Crystal  Space group  System  Method  Remark  Result  observed
SnGe2S4O2  P1, no. 1  -  DFT-r2SCAN  -  average electron effective mass 0.42 m_0  -
rutile WO2  -  (001) surface, slab thickness = 8.0 Å  DFT-PBEsol  -  vacuum work function 3.61 eV  WO2 (P21/c): work function 4.95 eV
HfTa4C5  C2/m, no. 12  neutral interstitial H atom (H_i), 30-atom simulation cell  DFT-PBEsol  -  density of states within about 0.4 eV of the Fermi energy 0.276 states/eV per atom  -
CoRhAl2  P4/mmm  (110) surface, 10.4 Å film  DFT-PBE  -  vacuum work function 4.85 eV  -
ZnCd2Se2Te  P3m1, no. 156  neutral antisite Zn on the Te sublattice (Zn_Te), 24 atoms per supercell, pure elements as reference  PET-MAD-S 1.6 (machine-learned potential)  -  energy of formation 3.65 eV  -
Zr4H7O  P-43m  Nb substituting for Zr, 1 in 8  DFT-PBE  -  substitution energy 1.52 eV  -
ordered Sb2S0.5Se0.5Te2  Pm, no. 6  -  PET-OMat-S+D3(BJ) (machine-learned potential)  -  lowest zone-center optical phonon frequency (negative if imaginary) 43.02 cm^-1  -
HfZr3O8  Immm  (001) surface, 10.4 Å film  AM05  -  theoretical direct band gap 2.706 eV  -
Mg2Zn4S3Se3  P3m1, no. 156  substitutional Ga on the Zn site (Ga_Zn) (site 2 of 4), substituted fraction x = 1/12  DFT-r2SCAN  doubtful: the moment doesn't fit the electron count, so bands are partly filled on this k-mesh  net spin magnetic moment per cell 0.875 μB; maximum local spin moment 0.263 μB  -
GaAl3N4  Cm  (010) surface, 4.7 Å film  DFT-PBEsol  -  theoretical band gap Eg 1.83 eV  Al0.75Ga0.25N (alloy, wurtzite, P63mc): band gap 5.25 eV (film, 300 K, deep-UV photoluminescence)
ZnSiN2  R3m  (11-20) surface, 4.6 Å film  DFT-PBEsol  -  E_vac − E_CBM 4.56 eV  -
Al2NP  Pmc21, no. 26  -  DFT-PBE  -  unit-cell parameter a 3.493 angstrom; b-axis lattice constant 6.077 angstrom; lattice parameter c 5.651 angstrom; D_calc 2.739 g/cm3; mean NN distance 2.038 angstrom; Al–neighbour distance averaged over the 2 closest atoms 1.958 angstrom  -
In3Ga2AlSb6  Pm, no. 6  -  SevenNet-0 (machine-learned potential)  -  G_Hill 13.25 GPa; Young's modulus (Voigt–Reuss–Hill average) 35.68 GPa; maximum zone-centre vibrational frequency of the computational cell 281.5 cm^-1; enthalpy of mixing ΔH_mix from the Pm end members In5AlSb6 and Ga5AlSb6 2.410 meV atom⁻¹  -
AgPdAl2  Fm-3m, no. 225  neutral vacant Al site (Va_Al), 32 atoms per supercell, pure elements as reference  DFT-PBE  doubtful  energy of formation 0.46 eV  -
ordered Sn0.25Ge0.25Si0.5O2  P1, no. 1  -  DFT-PBE  -  average electron effective mass 0.69 m_0  -
ordered Ge0.5Si0.5O2  Cmmm, no. 65  (100) surface, slab thickness = 15.3 Å  PBEsol+D3(BJ)  -  E_vac − E_CBM 5.63 eV  -
M-type LuTaO4  C2/c, no. 15  neutral vacant Ta site (Va_Ta), 24 atoms per supercell, pure elements as reference  DFT-PBE  -  energy of formation 16.68 eV  -
LaLuO3  P3m1  (11-20) surface, 7.5 Å film  LAK  -  E_vac − E_CBM 1.24 eV  -
ordered Ga0.5Al1.5O3  R3, no. 146  neutral antisite Al on the Ga sublattice (Al_Ga), 40 atoms per supercell, pure elements as reference  DFT-PBEsol  -  energy of formation -2.95 eV  -
TiMo2ReS8  Pmm2, no. 25  neutral antisite Ti on the Mo sublattice (Ti_Mo) (site 1 of 2), 24-atom simulation cell  PBE+D3(BJ)  -  average displacement of first-nearest-neighbor atoms away from the defect site -0.005 angstrom; largest host-atom relaxation distance 0.019 angstrom  -
HfTaTe4  P-3m1, no. 164  -  r²SCAN+D3(BJ)  -  unit-cell parameter a 3.827 angstrom; lattice parameter c 13.59 angstrom  -
Ba3CdF8  Pm, no. 6  substitutional K on the Ba site (K_Ba) (site 1 of 3), substituted fraction x = 1/6  PBE+D3(BJ)  doubtful: it includes the strain energy of another functional's geometry  substitution energy 6.21 eV  -
stishovite (SiO2)  -  neutral vacant O site (Va_O), 24-atom simulation cell  DFT-PBE  -  theoretical widest DOS gap near the Fermi level EF 3.627 eV; theoretical HOMO-LUMO gap 3.627 eV  undoped SiO2 (P42/mnm): optical gap 8.75 eV (single crystal, 290 K, optical absorption threshold)
K3P  P63/mmc  (0001) surface, 15.2 Å film  DFT-PBEsol  -  ionization potential 2.11 eV  -
wurtzite ZnSe  P63mc  (11-20) surface, 4.0 Å film  DFT-PBEsol  -  theoretical direct band gap 2.763 eV  bulk ZnSe (wurtzite, P63mc): band gap 2.8 eV (300 K, direct)
pyrite-type CdS2  Pa-3, no. 205  substitutional Sb on the S site (Sb_S), substituted fraction x = 1/16  DFT-r2SCAN  -  substitution energy 1.52 eV  -
CuO  P42/mmc, no. 131  (101) surface, slab thickness = 10.1 Å  DFT-PBEsol  -  density of states within about 0.2 eV of the Fermi energy 0.596 states/eV per atom  -
ordered W0.75Mo0.25SeTe  P3m1, no. 156  neutral vacant Se site (Va_Se) (site 4 of 4), 36-atom simulation cell  rev-vdW-DF2  -  average displacement of first-nearest-neighbor atoms away from the defect site -0.043 angstrom; largest host-atom relaxation distance 0.045 angstrom  -
HfTaNbC3  I4mm, no. 107  substitutional Sn on the Nb site (Sn_Nb), substituted fraction x = 1/5  DFT-r2SCAN  -  unit-cell parameter a 3.215 angstrom; lattice parameter c 13.59 angstrom; mean dopant–neighbour distance over the 6 closest atoms 2.295 angstrom; ΔV_atom/V_atom 1.188 %  -
LiBaBi  P-6m2, no. 187  (11-20) surface, slab thickness = 9.7 Å  PBE+rVV10L  -  ionization potential 2.83 eV  -
Sc4SeS5  -  sheet  DFT-PBE  -  formation enthalpy -1.73 eV atom⁻¹  -
BN  F-43m  (110) surface, 3.8 Å film  RPBE  -  ionization potential 6.11 eV  -